Benchmark for Mn3Ge (I4/mmm)

Lattice constant c. Calculations give 6.978 Å with PBEsol. In the lab it is 7.261 Å (tetragonal D0_22 Heusler) and 7.26 Å (tetragonal).

Net moment. Calculations give 0.298 μB/atom with r2SCAN, 0.205 μB/atom with LDA (VWN), 0.227 μB/atom with optB88-vdW, 0.226 μB/atom with PBEsol, 0.296 μB/atom with HSE06, 0.224 μB/atom with vdW-DF-cx and 0.244 μB/atom with r2SCAN-L. Experiment gives 0.23 μB (saturation moment per atom, D0_22, 298 K, composition Mn3.4Ge).

Lattice constant a. Calculations give 3.673 Å with PBEsol. Experiment gives 3.816 Å (tetragonal D0_22 Heusler).